With PET-MAD-S 1.6 (machine-learned potential), we obtain for Nb6CN5 (space group P-31m) (remark: without LO-TO splitting) a top zone-centre optical mode of 695 1/cm.

With r2SCAN+SOC, we obtain for YCoAl2 (space group Cmcm) (+1.5% uniaxial strain along [100], other dimensions held) an electronic density of states near the Fermi level (within about 0.2 eV) of 0.724 states/eV per atom, an E_strain of 2.217 meV per atom and a uniaxial stress (tension positive) of 2.587 GPa.

Calculations on gray Se (P = 6 GPa) with HSE06+D3(BJ) yield a theoretical band gap of 0.79 eV. Experiment gives Se (hexagonal selenium, P3121) at ambient pressure a band gap of 1.8 eV (quoted experimental value).

Calculations on C15 TiCo2 with AM05 (remark: without LO-TO splitting) yield a top zone-centre optical mode of 396 1/cm.